DFT results

crystal & system & theory & remark & result & measured \\
\hline
monoclinic copper(II) fluoride & - & r²SCAN+rVV10//rev-vdW-DF2 & open d shells are described poorly without a U; only collinear orders in a small cell were searched & total magnetic moment per formula unit 0.00 μ_B; largest site-resolved magnetic moment 0.74 μ_B & ordered moment = 0.75 μB (monoclinic distorted rutile, for Cu, neutron powder diffraction) \\
gaseous SCl & name: sulfur monochloride & ωB97M-V//ωB97X-D3(BJ) & - & S 3p AO contribution to the ionized MO (vertical ionization) 78 %; Cl 3p AO contribution to the ionized MO (vertical ionization) 21 %; rms radius of the orbital vacated by ionization without geometry relaxation 1.5 Å & - \\
gas-phase oxygen transfer MoCp2 + N2O → MoOCp2 + N2 & - & r²SCAN-D4//ωB97X-D3(BJ) & the same calculation in ωB97M-V missed its lab check on activation energies & activation enthalpy ΔH‡ at 298 K for the triplet pathway from isolated reactants -5.7 kJ/mol & - \\
clean Ge(001)-2×1 & neutral As atom on Ge's site, 1.28 nm² cell & HSE06-D3(BJ)//r²SCAN+rVV10 & r2SCAN+rVV10 missed its lab check & energy change on moving the atom from the ninth to the sixth layer -0.19 eV & - \\